Calculated properties

According to PBEsol, TaHfBa₂O₆ in Fm3̄m has a Poisson's ratio (Hill average) of 0.278, a longitudinal speed of sound in a polycrystal of 5.991 km/s, a transverse speed of sound in a polycrystal of 3.324 km/s and an elastic Debye temperature of 458.8 K.
At the WC level, Mo₂ZrN₃ in P6̄m2 shows a theoretical band gap of 0.00 eV.
According to r2SCAN, ordered Cd₀.₂₅Zn₀.₇₅S in Pmm2 (remark: without LO-TO splitting) has a highest zone-center phonon frequency of 334 cm-1.
According to r²SCAN+SOC, B2 FeCo has a density of states within about 0.2 eV of the Fermi level of 0.366 states/eV per atom, a largest spin moment on one atom of 3.039 μB and a largest orbital moment on one atom, in size of 0.061 μB. Experimentally, it has an ordered moment of 3.05 μB (ordered CsCl type, for Fe, approximate).
According to r²SCAN+rVV10, ReCaBr₅Cl in P1 (at the lattice parameters of CaMnBr₅Cl) has a mean distance to the nearest neighbour of 2.507 Å and a mean distance from the Re site to its 6 nearest neighbours of 2.497 Å.
At the DD-r²SCANH level, Cu₄Ca₂Te₃Se in Cm (at a pressure of 3 GPa) shows a theoretical band gap of 1.77 eV.
At the PET-OMat-S (machine-learned potential) level, PtIr₃Mo₄ in Cmm2 shows a volume of 15.0 Å³/atom.
At the r2SCAN level, As2SiO5 in Cmc21 shows a theoretical smallest direct gap of 3.996 eV.
At the LDA level, AlInSc₂N₄ in Cmmm shows a shear modulus (Hill average) of 153.6 GPa, a Young's modulus (Hill average) of 373.5 GPa, a Poisson's ratio (Hill average) of 0.216, a longitudinal speed of sound in a polycrystal of 8.683 km/s and a transverse speed of sound in a polycrystal of 5.229 km/s.
According to r2SCAN, Al₄SrO₇ in C2/c (+2% [010] uniaxial strain) has an energy relative to the unstrained cell of 2.754 meV/atom and a uniaxial stress, positive in tension of 3.412 GPa.
According to LDA, WInAlO₆ in P312 has a bulk modulus of 245 GPa.
At the HSE06 level, SnPb₅Te₆ in C2/m (+2.25% equibiaxial strain in (100), other strain components zero) shows a lowest optical phonon at the zone centre (negative if imaginary) of -46.49 cm⁻¹.
According to BEEF-vdW, Au₂MgCaSi in I4̄m2 has a density of states within about 0.2 eV of the Fermi level of 0.542 states/eV per atom.
At the optB86b-vdW level, WN in P6₃mc shows a volume of 10.2 Å³/atom. In experiments on WN (P-6m2), the volume is 10.23 Å³/atom (diffraction).
According to PBEsol, hexagonal Pd₂Ge ((0001) plane strained biaxially by -3%) has a volume of 14.6 Å³/atom.
At the MACE-MPA-0 (machine-learned potential) level, W in Pm-3n (-1.2% biaxial strain in the (110) plane) shows an energy relative to the unstrained cell of 5.188 meV/atom and a mean in-plane stress, positive in tension of -4.414 GPa.
At the PBEsol+D3 level, HgPbSe in P3m1 shows a theoretical band gap of 0.00 eV.
At the optB88-vdW level, Sc₂S₂Se in Immm (remark: doubtful) shows a hole mass (harmonic mean over directions) of 0.340 m_e.
According to HISS, RhNaF₆ in R3̄ has a volume of 13.7 Å³/atom.
According to RS-DDH, BaSrCa2As2O in I4mm has a theoretical smallest direct gap of 1.556 eV.
At the r2SCAN level, ε-In₂S₃ (shear strain of +3% between the [0001] and [11̄00] directions) shows a theoretical band gap of 1.01 eV. Experiment gives unstrained In2S3 (I41/amd) a band gap of 2.1 eV.
According to PBEsol, AlRbBrCl₅ in P1 has a mean electronic relative permittivity of 2.544 and a long-wavelength refractive index (mean over directions) of 1.595.
According to r²SCAN+D3(BJ)-ATM, Sc2AgP2O in C2/m (on the lattice of La2AgP2O) has a theoretical band gap of 0.56 eV.
According to PET-MAD-S 1.6 (machine-learned potential), SnCdAg₂Se₂Te₂ in Fmm2 has a lowest optical phonon at the zone centre (negative if imaginary) of 27.53 cm⁻¹, a mean lattice thermal conductivity at 300 K of 0.991 W/(m K) and a mean lattice thermal conductivity at 300 K with a single isotope of each element of 0.995 W/(m K).